Simulation summary

With LDA, we obtain for BaSr3Sb2O (space group No. 107) an atomic volume of 30.1 Å³ per atom.
Calculations on Mg2CdHgTe3Se (space group No. 1) with PET-OMAD-S (machine-learned potential) yield an atomic volume of 32.1 Å³ per atom.
Calculations on Ag2CuInSe4 (space group No. 121) with r2SCAN yield an atomic volume of 22.9 Å³ per atom.
Calculations on Hf2V3Mo2 (space group No. 12) with r2SCAN yield an atomic volume of 16.1 Å³ per atom.
Calculations on LaAu2In2 (space group No. 139) with PBEsol yield an atomic volume of 23.4 Å³ per atom.
Calculations on L12 HfIr3 with PET-MAD-S 1.6 (machine-learned potential) yield an atomic volume of 15.4 Å³ per atom. Experiment gives it a volume of 15.23 Å³/atom (diffraction).
With r2SCAN, we obtain for CoNi4Cu (space group P4/mmm) an atomic volume of 10.7 Å³ per atom.
Calculations on Nb4Co4SiGe3 (space group No. 215) with PBEsol yield an atomic volume of 14.8 Å³ per atom.
Calculations on WReS4 (space group No. 59) with rVV10 yield an atomic volume of 18.4 Å³ per atom.
Calculations on Pd (space group Cmcm) with r2SCAN yield an atomic volume of 15.0 Å³ per atom. Measurements on Pd (Fm-3m) find a volume of 14.75 Å³/atom (diffraction).
With PET-OMat-S (machine-learned potential), we obtain for Ba3Ga2Ge2 (space group No. 71) an atomic volume of 32.0 Å³ per atom.
Calculations on Sr2PdGa3 (space group P-6m2) with r2SCAN yield an atomic volume of 25.3 Å³ per atom.